DFT results

## MnPt2 (Immm), on the lattice of VPt2
HSE results
remark: without LO-TO splitting
highest zone-center phonon frequency: 240 cm⁻¹

## Ba2P2O7 (C2/m, #12)
r2SCAN+D3(BJ) results
volume: 16.5 Å³ per atom
expt.: Ba2P2O7 (Pnma): volume 16.33 Å³/atom (298 K, diffraction)

## BaSrCrTaO6 (F-43m), at 8 GPa
HSE results
remark: not the ground state
largest spin moment on one atom: 2.538 μB

## Sc2InGaO6 (P-3m1, #164), under uniaxial strain of -2% in the [0001] direction
RS-DDH results
calculated band gap: 4.12 eV

## CaLaYZn (I4/mmm, #139)
GGA-PBEsol results
lowest optical phonon at the zone centre (negative if imaginary): 60.52 cm⁻¹

## NaCuC2 (P4/mmm, #123), biaxially strained by -1% in the (110) plane
r2SCAN+D4 results
remark: doubtful
static dielectric constant: 6.6

## TiAlH6 (R-3, #148), using the CrAlH6 cell parameters
HSE03 results
spin polarisation near the Fermi level: 100 %
largest spin moment on one atom: 0.631 μB

## Ag3In (I4/mmm, #139)
r²SCAN results
resistivity times mean free path, ρλ (in the basal plane): 9.132 10⁻¹⁶ Ω m²
resistivity times mean free path, ρλ (along c): 8.818 10⁻¹⁶ Ω m²

## SrCaBiSbO6 (R3, #146)
SevenNet-0 (machine-learned potential) results
volume: 14.9 Å³ per atom

## MgCd2S2Te (P3m1, #156), at 6 GPa
PET-OMAD-S (machine-learned potential) results
lowest optical phonon at the zone centre (negative if imaginary): 23.80 cm⁻¹

## Sr2AlNbO6 (I4/m, #87)
DFT-LDA results
remark: doubtful: it includes the strain energy of another functional's geometry
formation energy: -3.42 eV per atom

## InBN2 (P-4m2, #115), at 4.5 GPa
r²SCAN results
change in volume: -1.950 %

## PdPtNi2 (P4/mmm, #123)
SCAN results
remark: doubtful: it includes the strain energy of another functional's geometry
formation energy: -0.09 eV per atom

## hexagonal ZrO (P-62m), +0.8% uniaxial strain along [1-100]
PET-MAD-S 1.6 (machine-learned potential) results
energy relative to the unstrained cell: 0.771 meV/atom
uniaxial stress, positive in tension: 2.345 GPa

## Pb3SnO6 (R-3, #148), at 6 GPa
PET-OMat-S (machine-learned potential) results
remark: without LO-TO splitting
highest zone-center phonon frequency: 660 cm⁻¹

## Ti4AsSiN2 (P-6m2)
r²SCAN results
density of states within about 0.2 eV of the Fermi level: 0.447 states/eV per atom